When a (111) slab of HfRh3 (space group Pm-3m, #221) (6.7 Å thick film) is calculated with PBEsol, the work function φ is 4.79 eV.
When a (100) slab of t-hafnium dioxide (5.3 Å thick film) is calculated with revPBE, the E_vac − E_CBM is 1.56 eV. In experiments on HfO2 (phase not stated), the electron affinity is 2.5 eV.
We ran PBE on InBNP (space group R3m, #160) and found that its C44 is 52.26 GPa, its Poisson's ratio from the Hill-averaged bulk and shear moduli is 0.254, its longitudinal wave velocity of the polycrystalline aggregate is 6.660 km/s, its transverse elastic wave velocity in the polycrystal is 3.825 km/s and its Debye temperature Θ_D from the average sound velocity is 522.9 K.
When PtCoO2 (space group R-3m) is calculated with PBE, the lattice parameter a is 2.853 Å and the c-axis lattice parameter is 17.91 Å. Measurements on it find a = 2.82, c = 17.8 Å (delafossite).
We ran PBE on the (11-20) surface of CuPt-ordered In2PAs (space group R3m) (8.5 Å film) and found that its calculated lowest direct bandgap is 1.116 eV.
We ran revPBE on a (111) slab of cuprite dicopper oxide (4.9 Å thick film) (remark: doubtful: it includes the strain energy of another functional's geometry) and found that its surface energy is 0.50 J/m².
We ran revPBE on a (11-20) slab of CuPt-ordered Ga2AsSb (space group R3m, #160) (4.2 Å thick film) and found that its ionization energy is 4.83 eV.
When SnGeSi2O8 (space group P1, #1) is calculated with PBEsol, the theoretical density is 3.364 g cm⁻³, the mean nearest-neighbor separation is 1.683 Å, the lattice parameter a is 5.037 Å, the b is 5.038 Å, the c-axis lattice parameter is 7.305 Å and the mean interatomic distance between germanium and its 4 nearest neighbouring atoms is 1.752 Å.
When Mn substituting for Pb (6-fold site) in Rh3Pb2Se2 (space group R-3m) (1 in 8) is calculated with PBEsol, the DOS within ~0.4 eV of E_F is 0.436 states/eV per atom, the electron spin polarization in an energy window around E_F is 1.77 %, the net spin magnetisation per cell is 5.016 Bohr magnetons and the highest spin magnetic moment among all atomic sites is 4.298 Bohr magnetons.
We ran HSE06 on a sheet of SnS2 (stannic sulfide) and found that its ionization energy is 7.35 eV.
We ran PBE+D3(BJ) on a sheet of WMoSe4 (space group Pmma, #51) (thickness of 2 layers) and found that its E_vac − E_CBM is 3.87 eV.
When Hf2TiN3 (space group R32) is calculated with PBEsol, the theoretical density is 11.20 g cm⁻³, the mean nearest-neighbor separation is 2.207 Å, the lattice parameter a is 5.217 Å, the c-axis lattice parameter is 8.433 Å, the mean interatomic distance between titanium and its 6 nearest neighbouring atoms is 2.228 Å and the mean interatomic distance between hafnium and its 6 nearest neighbouring atoms is 2.240 Å.
We ran PBEsol on MgCu2Sn (space group P63/mmc) and found that its DOS within ~0.4 eV of E_F is 0.262 states/eV per atom.
We ran PBEsol on NaMgP (space group Cmc21, #36) (remark: doubtful) and found that its static dielectric constant ε_0 is 11.2.
We ran PET-OMAD-S (machine-learned potential) on a sheet of BiSbTe3 and found that its formation enthalpy is -0.15 eV/atom.
We ran LDA on the (010) surface of TaTiO4 (space group Cmmm) (6.8 Å film) (remark: doubtful) and found that its DOS within ~0.2 eV of E_F is 0.446 states/eV per atom and its electron spin polarization in an energy window around E_F is 43.08 %.
When a (11-20) slab of pilsenite (Bi4Te3) (6.7 Å thick film) is calculated with PBE, the work function φ is 4.36 eV.
When a neutral Al-on-As antisite (site 2 of 6) in Ga5AlAs6 (space group P3m1) (36-atom cell) is calculated with r2SCAN, the average outward breathing displacement of the defect's nearest neighbours is 0.021 Å and the maximum atomic displacement in the host lattice is 0.053 Å.
When SbNbSe4 (space group P2/m, #10) is calculated with PBE+D3(BJ), the DOS within ~0.2 eV of E_F is 0.208 states/eV per atom, the Hill-averaged shear modulus G_H is 27.01 GPa and the Young's modulus (Voigt–Reuss–Hill average) is 65.85 GPa.
We ran PBEsol on a neutral Ta vacancy (next to 12 Co, 3 Nb and 1 Ti) in TiTa2NbCo8 (space group P3m1) (36-atom cell) and found that its DOS within ~0.4 eV of E_F is 1.365 states/eV per atom, its electron spin polarization in an energy window around E_F is -9.58 % and its highest spin magnetic moment among all atomic sites is 0.647 Bohr magnetons.
We ran HSE06@PBE on the Si_Ge^{0} defect (4-fold site) in Ge2SiN4 (space group R3m, #160) (simulation box of 28 atoms) and found that its calculated largest energy gap near the Fermi level is 3.006 eV and its calculated energy gap between occupied and unoccupied states is 3.006 eV.
We ran PBEsol on a (010) slab of SnSi7 (space group Cmm2, #35) (H-passivated thin film, t = 19.0 Å) and found that its slab thickness between the outermost non-H nuclei is 17.78 Å and its d_min (non-H atoms only) is 2.347 Å.
When Sc substituting for Zr (6-fold site) in Zr2Mo2C3Si (space group P63mc) (25% Sc) is calculated with PBE, the DOS within ~0.4 eV of E_F is 0.401 states/eV per atom.
When a sheet of InS (indium(II) sulfide) (space group P63/mmc, #194) (thickness of 3 layers) is calculated with PBEsol, the calculated lowest direct bandgap is 1.174 eV. In the lab, bulk InS (orthorhombic, Pnnm) shows a smallest direct gap of 2.58 eV (single crystal, 10 K, optical absorption).